Relaxed structures from a DFT study of interstitial Pt in GeSe2 (I-42d)

They can include metastable forms and reference structures, such as a clean host or a free molecule. Learned potentials proposed many of the starting structures, and made any amorphous part.

A periodic cell (Ge16PtSe32, charge -3, net moment 1 μB), relaxed in r2SCAN+rVV10 with forces of up to 0.12 eV/Å left:
49
Lattice="-11.5864 0 0 0 -11.5864 0 -5.7932 -5.7932 9.6418" pbc="T T T"
Ge -0.272 -11.575 0.036
Ge -5.874 -6.017 0.042
Ge -11.285 -5.723 0.017
Se -4.09 -4.252 0.907
Se -10.235 -10.14 1.093
Se -1.31 -7.176 1.087
Pt -1.739 -3.315 1.145
Se -7.163 -1.46 1.09
Se -7.442 -7.368 1.346
Se -4.389 -10.174 1.39
Se -1.843 -12.426 1.5
Se -9.678 -4.794 1.507
Ge -5.608 -2.916 2.208
Ge -11.273 -3.226 2.254
Ge -11.601 -8.69 2.373
Ge -5.921 -8.72 2.487
Se -10.154 -13.105 3.478
Se -13.127 -4.5 3.53
Se -7.07 -4.279 3.504
Se -4.346 -13.097 3.631
Se -13.154 -10.007 3.589
Se -4.475 -7.189 3.63
Se -7.285 -10.207 3.734
Se -10.199 -7.38 3.761
Ge -8.55 -14.369 4.721
Ge -2.939 -8.541 4.843
Ge -2.887 -3.011 4.781
Ge -8.818 -8.874 4.979
Se -4.319 -10.208 5.838
Se -10.034 -4.345 5.76
Se -13.024 -13.063 5.854
Se -7.324 -7.316 6.009
Se -7.33 -12.991 6.125
Se -4.346 -4.341 6.108
Se -10.177 -10.309 6.193
Se -13.153 -7.2 6.202
Ge -14.454 -11.632 7.093
Ge -8.691 -5.725 7.129
Ge -14.59 -5.768 7.488
Ge -8.743 -11.684 7.76
Se -7.212 -15.848 8.219
Se -10.552 -13.359 8.303
Se -15.919 -13.071 8.261
Se -10.184 -7.102 8.329
Se -12.961 -15.791 8.39
Se -13.079 -10.276 8.397
Se -16.185 -7.32 8.518
Se -6.638 -9.751 8.588
Ge -11.577 -17.259 9.62

A periodic cell (Ge16PtSe32, charge -4), relaxed in r2SCAN+rVV10:
49
Lattice="-11.5864 0 0 0 -11.5864 0 -5.7932 -5.7932 9.6418" pbc="T T T"
Ge -11.525 -6.06 0.267
Se -10.127 -10.12 0.92
Se -1.55 -1.562 0.936
Se -4.416 -4.321 1.087
Se -7.152 -1.462 1.066
Se -7.353 -7.192 1.181
Se -4.377 -10.06 1.319
Se -1.384 -7.599 1.516
Se -10.327 -4.533 1.524
Ge -5.787 -2.888 2.36
Ge -5.845 -8.517 2.503
Ge -11.476 -9.131 2.574
Ge -11.781 -2.772 2.668
Se -9.46 -12.425 3.21
Se -7.288 -10.187 3.436
Se -13.468 -4.481 3.365
Se -4.441 -13.055 3.69
Se -4.651 -6.936 3.723
Se -7.248 -4.22 3.657
Se -12.708 -10.737 3.796
Se -10.147 -7.535 3.783
Ge -2.853 -8.554 4.373
Ge -8.529 -14.032 4.635
Pt -11.476 -12.719 4.628
Ge -3.053 -3.085 4.779
Ge -8.596 -8.902 4.95
Se -10.457 -14.883 5.595
Se -4.377 -9.96 5.885
Se -13.069 -7.187 5.942
Se -13.242 -13.218 6.204
Se -7.073 -12.974 6.201
Se -4.42 -4.383 6.195
Se -10.038 -10.275 6.271
Se -7.231 -7.612 6.3
Ge -8.824 -5.725 6.73
Ge -14.666 -11.418 7.122
Ge -14.45 -5.863 7.243
Ge -8.612 -11.724 7.463
Se -7.264 -16.051 8.213
Se -15.847 -13.063 8.342
Se -13.062 -10.111 8.301
Se -10.097 -7.115 8.36
Se -13.037 -15.932 8.477
Se -15.915 -7.275 8.46
Se -10.193 -13.102 8.621
Se -7.245 -10.368 8.812
Ge -5.922 -5.845 9.536
Ge -11.474 -17.322 9.602
Ge -11.711 -11.565 9.612

A periodic cell (Ge16PtSe32, charge -2), relaxed in r2SCAN+rVV10:
49
Lattice="-11.5864 0 0 0 -11.5864 0 -5.7932 -5.7932 9.6418" pbc="T T T"
Ge -5.821 -5.853 0.1
Se -7.14 -1.337 0.915
Se -10.203 -10.294 0.997
Se -10.17 -4.274 1.176
Se -4.365 -4.311 1.19
Se -4.282 -10.145 1.315
Se -1.272 -7.212 1.301
Se -7.246 -7.235 1.378
Se -1.618 -1.376 1.378
Ge -5.77 -2.727 2.274
Ge -11.682 -2.878 2.378
Ge -11.409 -8.767 2.451
Ge -5.825 -8.804 2.51
Se -7.345 -4.145 3.315
Se -10.191 -12.952 3.429
Se -7.28 -10.34 3.525
Se -13.035 -10.071 3.584
Se -13.061 -4.327 3.641
Se -4.366 -12.996 3.657
Se -4.418 -7.296 3.703
Se -9.9 -7.498 3.788
Ge -8.722 -14.348 4.662
Ge -2.963 -14.514 4.877
Ge -14.401 -8.583 4.913
Ge -8.581 -9.065 5.141
Se -7.183 -6.392 5.542
Se -13.021 -13.003 5.945
Se -10.331 -10.52 5.934
Se -10.196 -4.054 5.943
Se -7.292 -13.043 6.04
Se -4.257 -10.174 5.983
Se -4.331 -4.368 6.062
Se -13.111 -7.162 6.187
Pt -7.085 -8.392 6.888
Ge -8.672 -5.479 7.096
Ge -14.431 -11.605 7.217
Ge -8.882 -11.769 7.269
Ge -14.55 -5.715 7.711
Se -5.078 -7.481 8.133
Se -12.632 -15.655 8.205
Se -10 -7.079 8.25
Se -15.939 -13.03 8.383
Se -13.029 -10.194 8.5
Se -7.475 -10.176 8.493
Se -7.412 -15.755 8.622
Se -10.18 -13.18 8.639
Ge -11.451 -17.191 9.468
Ge -6.053 -5.877 9.545
Ge -17.326 -11.553 9.606

A periodic cell (Ge16PtSe32, charge -2, net moment 2 μB), relaxed in r2SCAN+rVV10:
49
Lattice="-11.5864 0 0 0 -11.5864 0 -5.7932 -5.7932 9.6418" pbc="T T T"
Ge -11.589 -5.764 0.02
Ge -5.826 -5.819 0.103
Se -7.132 -1.364 0.948
Se -10.163 -10.289 1.098
Se -4.36 -10.102 1.146
Se -10.129 -4.321 1.226
Se -7.283 -7.223 1.327
Se -1.271 -7.217 1.35
Se -4.379 -4.336 1.277
Se -1.553 -1.441 1.295
Ge -5.76 -2.724 2.332
Ge -5.886 -8.817 2.439
Ge -11.61 -2.882 2.383
Ge -11.472 -8.811 2.592
Se -7.41 -4.084 3.338
Se -10.229 -12.91 3.511
Se -4.333 -12.925 3.627
Se -13.206 -10.317 3.597
Se -7.266 -10.336 3.557
Se -4.415 -7.38 3.627
Se -13.038 -4.291 3.637
Se -9.84 -7.447 3.867
Ge -8.748 -14.291 4.729
Ge -2.912 -14.437 4.837
Ge -2.904 -8.787 4.816
Ge -8.507 -8.965 5.159
Se -7.039 -6.318 5.532
Se -10.277 -10.415 5.918
Se -4.382 -4.324 5.91
Se -13.117 -7.27 5.967
Se -10.168 -4.071 6
Se -13.017 -13.024 6.053
Se -7.293 -13.001 6.081
Se -4.344 -10.185 6.112
Pt -6.977 -8.299 6.882
Ge -8.584 -5.482 7.092
Ge -8.855 -11.653 7.279
Ge -14.466 -11.623 7.283
Ge -14.608 -5.85 7.288
Se -12.906 -15.836 8.21
Se -16.527 -7.47 8.232
Se -9.993 -7.089 8.181
Se -15.918 -13.044 8.484
Se -13.031 -10.172 8.498
Se -7.502 -10.051 8.474
Se -10.141 -13.097 8.636
Se -7.362 -15.757 8.652
Ge -11.498 -5.687 9.401
Ge -5.963 -5.815 9.613

A periodic cell (Ge16PtSe32, charge -4), relaxed in r2SCAN+rVV10 with forces of up to 0.12 eV/Å left:
49
Lattice="-11.5864 0 0 0 -11.5864 0 -5.7932 -5.7932 9.6418" pbc="T T T"
Ge -5.851 -5.482 0.176
Pt -7.229 -8.297 0.348
Se -10.225 -10.312 0.898
Se -1.455 -7.265 0.988
Se -10.282 -4.447 1.144
Se -7.129 -1.389 1.108
Se -4.274 -4.046 1.246
Se -4.087 -10.572 1.48
Se -1.559 -1.414 1.454
Se -7.306 -6.352 1.776
Ge -5.82 -9.036 2.122
Ge -11.68 -8.771 2.117
Ge -11.606 -2.989 2.37
Ge -5.723 -2.706 2.516
Se -10.148 -7.415 3.33
Se -10.12 -13.005 3.482
Se -4.551 -7.471 3.501
Se -12.99 -10.117 3.574
Se -7.217 -10.343 3.672
Se -13.025 -4.389 3.668
Se -4.238 -13.017 3.845
Se -7.139 -4.068 3.841
Ge -8.74 -8.835 4.611
Ge -2.962 -8.695 4.792
Ge -8.695 -14.256 4.888
Ge -14.457 -3.015 4.996
Se -7.353 -7.239 5.704
Se -12.841 -13.038 5.819
Se -10.125 -4.324 5.804
Se -10.222 -10.166 5.892
Se -4.197 -10.356 6.086
Se -13.294 -7.232 6.102
Se -4.307 -4.419 6.165
Se -7.356 -12.921 6.338
Ge -8.754 -5.855 7.009
Ge -14.162 -11.68 7.283
Ge -8.846 -11.373 7.413
Ge -14.643 -5.911 7.795
Se -4.967 -7.6 8.174
Se -10.209 -7.311 8.162
Se -12.43 -15.727 8.332
Se -12.859 -9.954 8.26
Se -7.392 -16.084 8.361
Se -10.321 -12.853 8.598
Se -7.585 -9.86 8.623
Se -15.056 -13.276 8.745
Ge -5.803 -11.597 9.118
Ge -5.994 -6.06 9.529
Ge -11.337 -5.786 9.591

A periodic cell (Ge16PtSe32, charge -3, net moment 1 μB), relaxed in r2SCAN+rVV10:
49
Lattice="-11.5864 0 0 0 -11.5864 0 -5.7932 -5.7932 9.6418" pbc="T T T"
Ge -5.81 -5.841 0.078
Ge -5.727 -11.601 0.184
Ge -11.554 -0.355 0.295
Se -10.081 -9.244 0.656
Se -1.7 -1.855 1.018
Se -4.256 -4.322 1.091
Se -7.216 -7.314 1.19
Se -1.496 -6.898 1.154
Se -10.202 -4.277 1.308
Se -7.137 -1.59 1.332
Se -4.438 -10.14 1.422
Pt -10.087 -11.224 2.035
Ge -11.554 -8.367 2.245
Ge -11.824 -2.951 2.472
Ge -5.656 -3.041 2.502
Ge -5.896 -8.649 2.892
Se -8.045 -10.41 3.287
Se -12.896 -9.955 3.413
Se -3.967 -6.985 3.356
Se -4.271 -13.114 3.717
Se -10.59 -12.9 3.682
Se -10.311 -7.093 3.813
Se -6.896 -4.558 3.766
Se -13.052 -4.436 3.848
Ge -14.346 -8.486 4.628
Ge -8.603 -2.962 4.607
Ge -8.971 -8.812 4.738
Ge -14.473 -14.53 5.007
Se -4.203 -10.022 5.748
Se -7.347 -7.44 5.862
Se -7.256 -13.066 6.011
Se -13.03 -13.014 6.15
Se -12.969 -7.236 6.119
Se -9.953 -4.362 6.102
Se -10.29 -10.13 6.221
Se -4.304 -4.332 6.291
Ge -8.713 -11.643 7.169
Ge -14.421 -11.374 7.15
Ge -8.608 -5.901 7.279
Ge -14.502 -5.943 7.381
Se -16.023 -12.756 8.18
Se -7.296 -10.065 8.254
Se -15.996 -7.456 8.366
Se -10.18 -7.265 8.448
Se -10.137 -13.031 8.464
Se -13.013 -10.075 8.533
Se -7.071 -16.204 8.567
Se -13.097 -16.074 8.624
Ge -5.805 -11.382 9.539

A periodic cell (Ge16PtSe32, charge -3, net moment 1 μB), relaxed in r2SCAN+rVV10 with forces of up to 0.13 eV/Å left:
49
Lattice="-11.5864 0 0 0 -11.5864 0 -5.7932 -5.7932 9.6418" pbc="T T T"
Ge -11.553 -5.912 0.305
Se -10.126 -10.115 0.927
Se -1.597 -1.504 0.956
Se -4.38 -4.372 1.107
Se -7.145 -1.521 1.056
Se -7.335 -7.218 1.166
Se -4.365 -10.087 1.332
Se -1.364 -7.509 1.492
Se -10.341 -4.322 1.538
Ge -5.767 -2.933 2.352
Ge -11.471 -9.072 2.546
Ge -5.844 -8.548 2.479
Ge -11.894 -2.702 2.649
Se -9.446 -12.568 3.093
Se -13.437 -4.427 3.447
Se -7.257 -10.19 3.454
Se -4.437 -13.046 3.653
Se -7.199 -4.282 3.66
Se -12.677 -10.685 3.78
Se -10.136 -7.511 3.777
Se -4.712 -7.006 3.791
Ge -2.865 -8.573 4.408
Pt -11.427 -12.724 4.544
Ge -8.496 -14.104 4.604
Ge -3.092 -3.035 4.82
Ge -8.627 -8.933 4.928
Se -10.451 -14.906 5.549
Se -4.366 -9.977 5.911
Se -13.097 -7.171 5.953
Se -13.236 -13.203 6.182
Se -7.043 -12.995 6.157
Se -10.072 -10.424 6.169
Se -4.441 -4.337 6.233
Se -7.293 -7.684 6.343
Ge -8.857 -5.759 6.752
Ge -14.645 -11.404 7.165
Ge -14.464 -5.836 7.258
Ge -8.588 -11.768 7.433
Se -7.303 -16.06 8.224
Se -13.004 -10.12 8.303
Se -10.113 -7.147 8.384
Se -13.023 -15.932 8.484
Se -15.851 -12.96 8.495
Se -15.933 -7.263 8.455
Se -10.142 -13.138 8.626
Se -7.259 -10.316 8.738
Ge -5.916 -5.816 9.532
Ge -11.488 -17.342 9.615
Ge -11.668 -11.598 9.608

A periodic cell (Ge16PtSe32, charge +2), relaxed in r2SCAN+rVV10:
49
Lattice="-11.5864 0 0 0 -11.5864 0 -5.7932 -5.7932 9.6418" pbc="T T T"
Ge -5.819 -11.488 0.029
Ge -11.559 -11.551 0.073
Se -4.483 -4 0.797
Se -1.226 -7.277 1.056
Se -10.034 -4.333 1.077
Se -1.435 -1.476 1.193
Se -7.284 -1.399 1.18
Se -10.12 -10.093 1.299
Se -4.368 -10.113 1.289
Se -7.233 -7.174 1.265
Pt -2.443 -5.187 1.394
Ge -11.58 -2.998 2.31
Ge -5.863 -2.808 2.427
Ge -5.798 -8.637 2.461
Ge -11.481 -8.665 2.604
Se -10.163 -13.136 3.538
Se -4.288 -13.054 3.543
Se -13.061 -10.051 3.647
Se -4.336 -7.153 3.604
Se -13.062 -4.511 3.589
Se -7.18 -4.375 3.59
Se -7.22 -10.076 3.682
Se -10.08 -7.172 3.76
Ge -8.656 -2.923 4.746
Ge -2.936 -2.955 4.777
Ge -8.658 -8.669 4.939
Ge -2.919 -8.596 4.856
Se -12.969 -13.073 5.801
Se -7.245 -13.003 5.924
Se -4.34 -10.167 5.95
Se -10.171 -10.141 6.049
Se -10.061 -4.322 6.019
Se -4.362 -4.341 6.041
Se -13.049 -7.226 6.119
Se -7.212 -7.315 6.227
Ge -14.409 -11.643 7.028
Ge -8.826 -11.749 7.137
Ge -14.473 -5.73 7.287
Ge -8.634 -5.729 7.29
Se -15.883 -13.134 8.149
Se -10.249 -13.187 8.356
Se -13.077 -10.214 8.351
Se -10.171 -7.109 8.427
Se -7.191 -15.88 8.511
Se -13.059 -15.839 8.475
Se -15.903 -7.175 8.492
Se -7.524 -10.412 8.742
Ge -11.62 -11.67 9.537
Ge -17.1 -11.649 9.462

A periodic cell (Ge16PtSe32, charge +2, net moment 2 μB), relaxed in r2SCAN+rVV10:
49
Lattice="-11.5864 0 0 0 -11.5864 0 -5.7932 -5.7932 9.6418" pbc="T T T"
Ge -5.855 -11.506 0.069
Ge -11.5 -5.874 0.092
Se -10.216 -10.226 1.24
Se -4.327 -10.107 1.195
Se -1.458 -7.254 1.216
Se -7.173 -7.144 1.219
Se -10.147 -4.29 1.212
Se -7.215 -1.495 1.197
Se -4.24 -4.362 1.291
Se -1.545 -1.449 1.296
Ge -11.604 -8.704 2.428
Ge -5.786 -8.676 2.401
Ge -11.616 -2.962 2.493
Ge -5.749 -2.83 2.475
Se -7.257 -10.135 3.546
Se -10.165 -13.048 3.615
Se -4.359 -7.255 3.643
Se -10.135 -7.247 3.58
Se -7.204 -4.336 3.59
Se -4.299 -13.003 3.677
Se -13.031 -10.128 3.661
Se -13.075 -4.38 3.683
Ge -8.678 -8.688 4.762
Ge -8.675 -2.901 4.784
Ge -14.477 -14.479 4.9
Ge -2.918 -8.694 4.851
Se -7.215 -13.043 5.974
Se -4.331 -10.187 6.04
Se -10.128 -10.111 5.999
Se -7.228 -7.261 5.996
Se -10.143 -4.336 5.969
Se -13 -13.044 6.069
Se -13.086 -7.226 6.054
Se -4.379 -4.321 6.065
Ge -8.69 -11.603 7.128
Ge -8.679 -5.782 7.125
Ge -14.444 -11.592 7.257
Ge -14.532 -5.778 7.258
Se -7.058 -10.217 8.318
Se -10.307 -7.173 8.302
Se -10.06 -13.005 8.438
Se -13.006 -10.1 8.429
Se -7.325 -15.962 8.451
Se -13.074 -15.911 8.453
Se -15.865 -13.059 8.48
Se -15.954 -7.264 8.453
Pt -8.676 -8.698 9.374
Ge -11.545 -11.559 9.574
Ge -5.839 -5.81 9.592

A periodic cell (Ge32PtSe64, charge +2), relaxed in r2SCAN+rVV10:
97
Lattice="0 -11.5864 -9.6418 -11.5864 0 -9.6418 11.5864 0 -9.6418" pbc="T T T"
Se -1.393 -10.107 -25.292
Ge -2.869 -8.677 -24.095
Se -4.312 -10.134 -22.913
Se 1.438 -10.112 -22.897
Se -1.409 -7.224 -22.883
Ge 2.859 -11.558 -21.673
Ge 2.935 -5.818 -21.673
Se -7.231 -10.156 -20.509
Se -1.431 -10.157 -20.484
Se 4.319 -10.095 -20.474
Se -4.302 -7.276 -20.491
Se 1.474 -7.281 -20.476
Se -1.332 -4.41 -20.425
Ge 5.691 -11.471 -19.144
Ge 0.105 -5.903 -19.145
Se 1.43 -10.152 -18.05
Se -10.116 -10.134 -18.089
Se -4.349 -10.127 -18.109
Se -7.261 -7.24 -18.087
Se -4.411 -4.45 -18.139
Se 1.493 -4.309 -18.079
Se -1.381 -1.337 -18.138
Se 7.229 -10.101 -18.015
Se -1.43 -7.27 -18.009
Se 4.372 -7.22 -18.044
Ge -5.809 -8.715 -16.9
Ge 0.026 -2.922 -16.857
Ge -0.008 -8.749 -16.808
Ge 5.808 -8.628 -16.805
Se -7.268 -10.135 -15.693
Se 4.374 -10.112 -15.652
Se -10.121 -7.238 -15.692
Se -7.224 -4.375 -15.688
Se -1.495 -4.336 -15.738
Se -4.305 -1.45 -15.734
Se 1.43 -1.418 -15.687
Se -1.491 -10.17 -15.632
Se -4.403 -7.272 -15.644
Se 1.429 -7.274 -15.648
Se 7.288 -7.204 -15.631
Se 4.356 -4.311 -15.643
Ge -8.693 -8.685 -14.472
Ge -2.922 -8.701 -14.451
Ge 2.905 -8.692 -14.464
Ge -8.68 -2.924 -14.467
Ge -2.897 -2.891 -14.468
Ge 2.894 -2.867 -14.47
Se 1.483 -10.161 -13.276
Se -7.233 -7.261 -13.262
Se -1.481 -7.238 -13.278
Se 4.32 -7.216 -13.275
Se -10.104 -4.417 -13.282
Se -4.341 -4.345 -13.286
Se 1.423 -4.291 -13.284
Se -7.207 -1.494 -13.29
Se -1.45 -1.438 -13.289
Se 4.312 -1.368 -13.286
Se -4.385 -10.154 -13.241
Se 7.254 -4.302 -13.19
Ge -2.883 -11.565 -12.073
Ge -2.91 -5.789 -12.057
Ge 2.84 -5.784 -12.114
Ge 8.677 -5.817 -12.069
Ge -2.882 0.001 -12.055
Se -1.489 -10.106 -10.854
Se -4.366 -7.221 -10.855
Se 1.438 -7.224 -10.874
Se 4.316 -4.351 -10.923
Se -1.465 -4.34 -10.864
Se -10.106 -1.44 -10.922
Se -4.327 -1.449 -10.865
Se -7.249 -4.351 -10.822
Se 1.454 -1.439 -10.826
Se 7.125 -1.381 -10.781
Ge 0.105 -11.496 -9.79
Ge 5.692 -5.881 -9.791
Ge -0.016 -5.785 -9.672
Ge -5.774 -0.007 -9.668
Ge -5.78 -5.776 -9.62
Pt 8.69 -2.895 -9.646
Ge -0.008 -0.015 -9.617
Se -1.444 -7.249 -8.471
Se 1.423 -4.36 -8.444
Se -4.34 -4.326 -8.427
Se -1.45 -1.464 -8.422
Se 4.302 -1.475 -8.432
Se -7.213 -1.43 -8.436
Ge 0.013 -8.664 -7.261
Ge -5.784 -2.883 -7.225
Ge -0.005 -2.912 -7.227
Ge 5.765 -2.869 -7.214
Se -1.441 -4.35 -6.001
Se -4.346 -1.451 -5.994
Se 1.437 -1.485 -5.996
Ge -2.89 -2.901 -4.821
Se -1.456 -1.489 -3.552
Ge 2.959 -0.009 -2.472

A periodic cell (Ge32PtSe64), relaxed in r2SCAN+rVV10:
97
Lattice="0 -11.5864 -9.6418 -11.5864 0 -9.6418 11.5864 0 -9.6418" pbc="T T T"
Ge 0.05 -11.527 -28.82
Ge 0.182 -8.692 -26.261
Se -1.425 -10.129 -25.235
Ge -2.897 -8.708 -24.056
Ge 3.179 -8.939 -23.73
Se 1.436 -10.401 -22.978
Se -4.344 -10.164 -22.875
Se -1.455 -7.245 -22.875
Pt 4.743 -8.331 -22.005
Ge -8.685 -11.574 -21.664
Ge -2.887 -5.791 -21.672
Se 1.624 -7.135 -20.665
Se -7.233 -10.159 -20.45
Se -1.455 -10.193 -20.503
Se -4.347 -7.224 -20.472
Se -1.415 -4.37 -20.476
Se 4.186 -10.114 -20.429
Ge 0.101 -5.822 -19.37
Ge 5.889 -11.471 -19.319
Ge -5.817 -5.816 -19.253
Ge 5.638 -5.757 -19.23
Se -1.382 -7.25 -18.182
Se -4.34 -10.116 -18.133
Se 1.425 -10.137 -18.123
Se 7.279 -10.018 -18.081
Se 1.464 -4.368 -18.086
Se -4.371 -4.326 -18.095
Se -1.409 -1.439 -18.053
Se 4.271 -7.254 -17.997
Se -7.248 -7.238 -18.015
Se -10.064 -10.154 -17.938
Ge -5.819 -8.755 -16.866
Ge -0.003 -8.695 -16.91
Ge -0.002 -2.952 -16.882
Ge 5.777 -8.663 -16.827
Ge 5.804 -2.937 -16.825
Se -7.421 -4.141 -15.914
Se -7.169 -10.261 -15.678
Se -1.447 -10.145 -15.712
Se 4.321 -10.125 -15.663
Se -4.339 -7.292 -15.718
Se -1.478 -4.377 -15.697
Se 1.445 -1.528 -15.66
Se -4.323 -1.44 -15.656
Se 1.389 -7.267 -15.633
Se 7.224 -7.25 -15.591
Se 4.34 -4.37 -15.639
Se -9.843 -7.402 -15.336
Ge -2.903 -8.726 -14.508
Ge -2.877 -2.915 -14.465
Ge 2.868 -8.696 -14.447
Ge 2.875 -2.96 -14.427
Ge 8.714 -2.889 -14.431
Se -7.074 -6.381 -13.718
Se -4.29 -10.193 -13.265
Se -4.401 -4.34 -13.326
Se -7.251 -1.378 -13.305
Se 1.448 -10.151 -13.239
Se -1.534 -7.282 -13.229
Se 4.293 -7.261 -13.213
Se 1.414 -4.386 -13.217
Se 7.268 -4.309 -13.199
Se -10.169 -4.069 -13.23
Se -1.45 -1.486 -13.229
Se 4.331 -1.549 -13.19
Ge -3.092 -5.909 -12.112
Ge -8.617 -5.503 -12.144
Ge -2.789 -11.566 -12.036
Ge 2.837 -5.837 -12.001
Ge 2.825 -0.145 -12.031
Ge -2.913 -0.044 -12.047
Se -4.72 -7.331 -10.945
Se -4.381 -1.479 -10.859
Se 7.272 -1.372 -10.868
Se -1.421 -10.111 -10.761
Se 1.38 -7.282 -10.814
Se -1.691 -4.546 -10.752
Se 4.306 -4.397 -10.819
Se -10.139 -1.392 -10.787
Se 1.466 -1.536 -10.706
Se -7.321 -4.175 -10.648
Ge -0.074 -5.87 -9.585
Ge -5.781 -0.024 -9.621
Ge -0.028 -0.035 -9.636
Se 1.386 -4.375 -8.468
Se -1.49 -1.483 -8.465
Se 4.419 -1.32 -8.516
Se -4.381 -4.438 -8.388
Se -7.203 -1.448 -8.363
Se -1.339 -7.321 -8.221
Ge -0.031 -2.902 -7.252
Ge 5.816 -2.799 -7.303
Se 1.363 -1.343 -6.14
Se -1.451 -4.335 -6.009
Se -4.346 -1.473 -5.993
Ge 2.835 -2.719 -4.901
Se -1.393 -1.455 -3.606

A periodic cell (Ge32PtSe64, charge +1, net moment 1 μB), relaxed in r2SCAN+rVV10:
97
Lattice="0 -11.5864 -9.6418 -11.5864 0 -9.6418 11.5864 0 -9.6418" pbc="T T T"
Se -1.421 -10.116 -25.305
Ge -2.883 -8.684 -24.104
Se -4.323 -10.129 -22.899
Se 1.451 -10.126 -22.905
Se -1.432 -7.229 -22.918
Ge -2.885 -11.577 -21.688
Ge 2.883 -11.568 -21.688
Ge 2.919 -5.808 -21.685
Se -7.246 -10.15 -20.502
Se -1.438 -10.14 -20.479
Se 4.32 -10.111 -20.476
Se 1.485 -7.265 -20.472
Se -4.299 -7.229 -20.486
Se -1.331 -4.36 -20.545
Ge 0.002 -11.585 -19.272
Ge 5.802 -5.791 -19.271
Ge 5.749 -11.525 -19.233
Ge 0.059 -5.847 -19.229
Se -10.131 -10.128 -18.097
Se -4.352 -10.129 -18.106
Se 1.439 -10.135 -18.065
Se 7.246 -10.131 -18.055
Se -7.243 -7.248 -18.093
Se 4.363 -7.239 -18.062
Se 1.45 -4.309 -18.081
Se -1.437 -7.238 -18.046
Se -4.355 -4.44 -18.02
Se -1.43 -1.344 -18.02
Ge -5.797 -8.701 -16.89
Ge 5.801 -8.678 -16.853
Ge 0.003 -8.701 -16.85
Ge -5.791 -2.875 -16.837
Ge 0.008 -2.908 -16.837
Se -7.249 -10.129 -15.684
Se -1.459 -10.134 -15.665
Se 4.356 -10.127 -15.661
Se -4.368 -7.259 -15.661
Se 1.448 -7.255 -15.657
Se -10.125 -7.247 -15.686
Se 7.263 -7.243 -15.669
Se -7.226 -4.343 -15.655
Se -1.464 -4.335 -15.661
Se 4.353 -4.32 -15.663
Se -4.318 -1.451 -15.659
Se 1.442 -1.441 -15.652
Ge -8.688 -8.688 -14.471
Ge -2.902 -8.691 -14.466
Ge 2.904 -8.692 -14.463
Ge -8.688 -2.906 -14.458
Ge 2.905 -2.883 -14.46
Ge -2.888 -2.891 -14.43
Se -4.354 -10.147 -13.281
Se 1.462 -10.142 -13.271
Se -7.24 -7.251 -13.263
Se -1.465 -7.244 -13.262
Se 4.344 -7.239 -13.268
Se -10.116 -4.382 -13.27
Se -4.34 -4.343 -13.251
Se 1.464 -4.324 -13.253
Se 7.258 -4.319 -13.262
Se -7.244 -1.463 -13.258
Se 4.331 -1.405 -13.274
Se -1.441 -1.438 -13.248
Ge -2.888 -11.585 -12.098
Ge 2.903 -5.789 -12.074
Ge 8.691 -5.792 -12.091
Ge -2.899 -5.796 -12.05
Se 1.461 -7.224 -10.865
Se -1.449 -4.352 -10.859
Se 4.358 -4.339 -10.882
Se -10.14 -1.452 -10.885
Se -4.335 -1.437 -10.857
Se 7.137 -1.428 -10.905
Se -1.487 -10.146 -10.85
Se -4.35 -7.233 -10.846
Se -7.242 -4.358 -10.83
Se 1.459 -1.431 -10.832
Ge 0.045 -11.548 -9.706
Ge 0.004 -5.79 -9.662
Ge 5.756 -5.828 -9.699
Pt 8.696 -2.894 -9.658
Ge -5.789 -0.001 -9.66
Se -1.434 -7.249 -8.468
Se 1.445 -4.349 -8.451
Se -4.345 -4.337 -8.436
Se 4.355 -1.477 -8.446
Se -7.232 -1.439 -8.448
Se -1.439 -1.449 -8.434
Ge 0.01 -8.677 -7.25
Ge -5.792 -2.889 -7.244
Ge 0.006 -2.902 -7.244
Se -1.443 -4.345 -6.047
Se 1.448 -1.471 -6.02
Se -4.345 -1.449 -6.039
Ge -2.891 -2.897 -4.86
Se -1.454 -1.462 -3.635
Ge 2.906 -0.003 -2.431
